* PbZrNBi in P3m1: PET-OMAD-S (machine-learned potential) cell volume per atom 24.1 Å³/atom
* Sn2HfGeSi2N8 in Pm, +1.6% biaxial strain in the (001) plane: PET-OMAD-S (machine-learned potential) cell volume per atom 13.9 Å³/atom
* antifluorite Li2Te in Fm-3m, #225, at 1 GPa: r2SCAN cell volume per atom 22.1 Å³/atom; vs experimental value: Li2Te (Fm-3m) at ambient pressure: volume = 22.93 Å³/atom (diffraction)
* MnFeNi in Cm, -1.5% uniaxial strain along [010]: PBE cell volume per atom 10.9 Å³/atom
* monoclinic indium gallium aluminum arsenide In3Ga4AlAs8 in Pm, #6: PBE cell volume per atom 25.8 Å³/atom
* Sn2Ge5Si in P3m1, +1.5% uniaxial strain along [0001]: GFN1-xTB (tight binding) cell volume per atom 26.1 Å³/atom
* tetragonal rubidium copper titanium nitride RbCuTiN2 in P-4m2, #115: MACE-MPA-0 (machine-learned potential) cell volume per atom 17.1 Å³/atom
* trigonal niobium molybdenum nitride NbMoN2 in P-3m1, #164, -3% uniaxial strain along [0001]: LDA cell volume per atom 9.9 Å³/atom
* trigonal GaAlNAs in P3m1, #156, +1.6% biaxial strain in the (0001) plane: PBEsol cell volume per atom 16.4 Å³/atom
* monoclinic lutetium scandium tantalum selenide LuScTa2Se8 in Cm, #8, +3% biaxial strain in the (010) plane: PBE cell volume per atom 28.8 Å³/atom
* trigonal ordered Si0.5Ge0.5 in P-3m1, #164: PBE cell volume per atom 22.1 Å³/atom
* monoclinic Ag5NiSn2 intermetallic in Pm, #6, +0.5% biaxial strain in the (100) plane: PBE cell volume per atom 18.7 Å³/atom
* rutile-type SiO2, at 8 GPa: LDA cell volume per atom 7.5 Å³/atom; vs experimental value: SiO2 (P42/mnm) at ambient pressure: volume = 7.75 Å³/atom (diffraction)
* tetragonal lead mercury fluoride Pb2HgF6 in I4/mmm, #139: SevenNet-0 (machine-learned potential) cell volume per atom 16.8 Å³/atom
* trigonal ordered Sc0.5Ga0.5N in P3m1, #156: PBE cell volume per atom 13.2 Å³/atom
* orthorhombic Tl5RbCl5Br in Pmmm, #47, -2.4% biaxial strain in the (001) plane: PET-OMat-S (machine-learned potential) cell volume per atom 35.0 Å³/atom
* monoclinic ordered SnS1.5Se0.5 in Pm, #6: PBE+D3(BJ) cell volume per atom 23.2 Å³/atom
* MnSb2FeO6 in R3: SevenNet-l3i5 (machine-learned potential) cell volume per atom 13.2 Å³/atom
* tetragonal tin oxide SnO2 in I-42d, #122: PBE+D3 cell volume per atom 21.9 Å³/atom; vs experimental value: SnO2 (P42/mnm): volume = 11.97 Å³/atom (diffraction)
* rhombohedral ordered AlP0.5As0.5 in R3m, #160, +0.75% biaxial strain in the (11-20) plane: PBE cell volume per atom 22.4 Å³/atom
* tetragonal TaSbO5 in I4mm, #107: LDA+U cell volume per atom 18.3 Å³/atom
* hexagonal tantalum tin molybdenum selenide TaSnMo2Se8 in P-6m2, #187: PBE+D3(BJ) cell volume per atom 21.4 Å³/atom
* trigonal scandium aluminum nitride ScAl2N3 in P3m1, #156, -1% biaxial strain in the (0001) plane: PBEsol cell volume per atom 11.5 Å³/atom
* LiFeHf2O6 in Pmm2, at 8 GPa: r2SCAN cell volume per atom 11.7 Å³/atom